In experiments on Co0.5Ni0.5 (alloy, Fm-3m), the magnetic anisotropy constant is -0.0108 MJ/m³ (293 K, K1; composition in %). In experiments on CoNi (alloy, Fm-3m), the ordered moment is 1.8 μB (for Co, neutron diffuse scattering).
Task: estimate the DFT (PBEsol) result for CoNi [P4/nmm, No. 129].
Answer: density of states within about 0.2 eV of the Fermi level 1.136 states/eV per atom, mean Fermi velocity 2.877 10⁵ m/s, spin polarisation near the Fermi level -72.06 %, largest spin moment on one atom 1.634 μB, magnetocrystalline anisotropy (positive for an easy axis) -0.027 meV/atom and magnetocrystalline anisotropy per volume (positive for an easy axis) -0.425 MJ/m³

Experimentally, IrS2 (Pnma) has a formation enthalpy of -0.477 eV/atom (298 K).
Q: What does DFT-LDA give for IrS2 [P4_2/mnm, No. 136]?
A: The formation energy is -0.4 eV/atom.

Task: estimate the MACE-MPA-0 (machine-learned potential) result for Li2BaSnO4 [I-42m, No. 121].
Answer: formation energy -2.1 eV/atom

Task: estimate the HSE06 hybrid DFT result for Cd4ZnSTe4 [R3m, No. 160].
Answer: formation energy -0.6 eV/atom